DFT results

Q: What does HSE06@PBE give for Al2Ge4O11 (space group P-1) (-0.5% strain applied along the [010] axis)?
A: The calculated band gap is 4.20 eV.

In experiments on GaP (F-43m), the volume is 20.24 Å³/atom (diffraction).
Q: What does LDA give for GaP (space group R-3m)?
A: The volume is 19.7 Å³/atom.

Task: estimate the MACE-MPA-0 (machine-learned potential) result for B2 RhTi (space group Pm-3m) (remark: doubtful: the cell is unstable against strain in DFT).
Answer: elastic constant C11 137.9 GPa, elastic constant C12 170.3 GPa and elastic constant C44 46.41 GPa

Q: What does PBEsol+SOC give for LaAs (space group P63/mmc) (input structure: wurtzite (B4)) (remark: doubtful: the gap is so narrow that the bands may be crossed or inverted)?
A: The calculated band gap is 0.04 eV.

Experimentally, unstrained HFeO2 (Pnma) has a volume of 8.63 Å³/atom (273 K, diffraction).
Q: What does PBE give for goethite (HFeO2) (space group Pnma) (+1.5% biaxial strain in the (001) plane) (remark: not the ground state)?
A: The volume is 8.9 Å³/atom.

Task: estimate the PBE result for MgCu2SiO4 (space group P-3m1).
Answer: calculated band gap 0.00 eV

Task: estimate the PBEsol result for FeCo (space group R-3m).
Answer: energy of formation 0.08 eV/atom

Task: estimate the PET-OMat-S (machine-learned potential) result for Pt3IrGe2Si2 (space group Pm).
Answer: volume 15.8 Å³/atom

Q: What does PBE give for Cr3ReSi4 (space group R3) (remark: doubtful)?
A: The energy of formation is -0.30 eV/atom.

Task: estimate the PET-OMat-S (machine-learned potential) result for CaHfCo5Ni5 (space group Cmm2) (-3.6% uniaxial strain along [010], other dimensions held).
Answer: energy relative to the unstrained cell 12.96 meV/atom and uniaxial stress, positive in tension -9.199 GPa

Task: estimate the r²SCAN result for Al10MoNb (space group R-3).
Answer: density of states within about 0.4 eV of the Fermi level 0.205 states/eV per atom

Q: What does AM05 give for Al4SbP3 (space group P-43m) (+1% strain applied along the [001] axis) (remark: without LO-TO splitting)?
A: The top optical phonon is 401 cm-1.

Q: What does HSE06@PBE give for hexagonal Li3P (space group P63/mmc)?
A: The calculated band gap is 1.33 eV.

Q: What does PBEsol give for GaRu2 (space group Cmmm)?
A: The calculated band gap is 0.00 eV.

Task: estimate the r²SCAN result for HfTi2Nb3N6 (space group C2/m).
Answer: density of states within about 0.4 eV of the Fermi level 0.407 states/eV per atom

Q: What does RPBE give for Pb2ScAsO6 (space group Imm2) (remark: doubtful)?
A: The hole mass (harmonic mean over directions) is 0.584 m_e.